Q: What does PBEsol give for zinc-blende aluminium phosphide (+2% biaxial strain in the (111) plane) (remark: without LO-TO splitting)?
A: The highest zone-center phonon frequency is 425 cm-1.
Measurements on unstrained AlP (zincblende, F-43m) find a zone-centre TO phonon of 439.4 cm⁻¹ (single crystal).

Q: What does PBE give for rhombohedral ordered Cd<sub>0.5</sub>Zn<sub>0.5</sub>Te (R3m) (-1.2% biaxial strain in the (0001) plane) (remark: without LO-TO splitting)?
A: The highest zone-center phonon frequency is 165 cm-1.

Q: What does PBE give for cubic HfZr<sub>2</sub>Ga (Fm-3m) (remark: without LO-TO splitting)?
A: The highest zone-center phonon frequency is 167 cm-1.

Task: estimate the PBEsol result for AgTaO3 (Pm-3m) (on the lattice of KTaO3) (remark: without LO-TO splitting).
Answer: highest zone-center phonon frequency 520 cm-1

Task: estimate the MACE-MPA-0 (machine-learned potential) result for orthorhombic SnCd<sub>2</sub>Se<sub>2</sub>Te (Immm) (remark: without LO-TO splitting).
Answer: highest zone-center phonon frequency 131 cm-1

Task: estimate the PBEsol result for B1 cadmium sulphide (remark: without LO-TO splitting).
Answer: highest zone-center phonon frequency 143 cm-1
Experimentally, CdS (F-43m) has a highest zone-centre phonon of 246 cm⁻¹ (film, 4.1 nm, 100 K, in situ resonant Raman).

Q: What does PBE+D3(BJ) give for hexagonal MoSSe (P-6m2) (-2.4% biaxial strain in the (0001) plane) (remark: without LO-TO splitting)?
A: The highest zone-center phonon frequency is 467 cm-1.
As measured, MoSSe (P3m1) has a highest zone-centre phonon of 442 cm⁻¹ (film, 1 layer, 10 K, Raman).

Task: estimate the PET-OMAD-S (machine-learned potential) result for ScBN2 (P3m1) (remark: without LO-TO splitting).
Answer: highest zone-center phonon frequency 1044 cm-1

Task: estimate the PBEsol result for monoclinic ThCN (C2/m) (+2% biaxial strain in the (100) plane, other dimensions held) (remark: without LO-TO splitting).
Answer: highest zone-center phonon frequency 1827 cm-1

Task: estimate the PET-MAD-S 1.6 (machine-learned potential) result for SnGeO4 (Cmmm) (+3% uniaxial strain along [100]) (remark: without LO-TO splitting).
Answer: highest zone-center phonon frequency 783 cm-1

Task: estimate the PBEsol result for orthorhombic B<sub>4</sub>P<sub>2</sub>AsSb (Pmm2) (-1% uniaxial strain along [001]) (remark: without LO-TO splitting).
Answer: highest zone-center phonon frequency 738 cm-1

Q: What does PET-OMat-S (machine-learned potential) give for rhombohedral ordered Sn<sub>0.25</sub>Si<sub>0.75</sub> (R3m) (remark: without LO-TO splitting)?
A: The highest zone-center phonon frequency is 457 cm-1.

Q: What does PBEsol give for thallium indium disulfide-II (+2.25% shear strain between [0001] and [11-20]) (remark: without LO-TO splitting)?
A: The highest zone-center phonon frequency is 270 cm-1.

Task: estimate the SevenNet-l3i5 (machine-learned potential) result for tetragonal Ba<sub>2</sub>ZrPbO<sub>6</sub> (P4/mmm) (remark: without LO-TO splitting).
Answer: highest zone-center phonon frequency 641 cm-1

Q: What does PET-OMat-S+D3(BJ) (machine-learned potential) give for Cs2TiCl6 (Fm-3m) (at 4.5 GPa) (remark: without LO-TO splitting)?
A: The highest zone-center phonon frequency is 337 cm-1.

Task: estimate the PBEsol result for a sheet of Ca2CuO2Br2 (remark: without LO-TO splitting).
Answer: highest zone-center phonon frequency 631 cm-1

Q: What does PBEsol give for LaAu (Cmcm) (+1% biaxial strain in the (001) plane, other dimensions held) (remark: without LO-TO splitting)?
A: The highest zone-center phonon frequency is 118 cm-1.

Task: estimate the MACE-MPA-0+D3(BJ) (machine-learned potential) result for rhombohedral LaScAl<sub>2</sub>O<sub>6</sub> (R32) (remark: without LO-TO splitting).
Answer: highest zone-center phonon frequency 761 cm-1

Q: What does r2SCAN give for cubic TiOs (Pm-3m) (on the lattice of HfOs) (remark: without LO-TO splitting)?
A: The highest zone-center phonon frequency is 144 cm-1.

Task: estimate the PBE result for WRe (Pm-3m) (at 16 GPa) (remark: without LO-TO splitting).
Answer: highest zone-center phonon frequency 108 cm-1

Task: estimate the SevenNet-l3i5 (machine-learned potential) result for tetragonal SrCaCu<sub>2</sub>S<sub>4</sub> (P4/mmm) (remark: without LO-TO splitting).
Answer: highest zone-center phonon frequency 268 cm-1

Task: estimate the PBE+D3(BJ) result for trigonal ordered WSe<sub>0.5</sub>Te<sub>1.5</sub> (P3m1) (remark: without LO-TO splitting).
Answer: highest zone-center phonon frequency 274 cm-1

Q: What does PET-OMat-S+D3(BJ) (machine-learned potential) give for MgTe (F-43m) (remark: without LO-TO splitting)?
A: The highest zone-center phonon frequency is 240 cm-1.
When MgTe (phase not stated) is measured, the zone-centre TO phonon is 235 cm⁻¹ (300 K, Raman spectroscopy).

Q: What does PET-OMAD-S (machine-learned potential) give for orthorhombic Ti<sub>3</sub>TaSi<sub>2</sub>Ge<sub>2</sub> (Pmmm) (remark: without LO-TO splitting)?
A: The highest zone-center phonon frequency is 377 cm-1.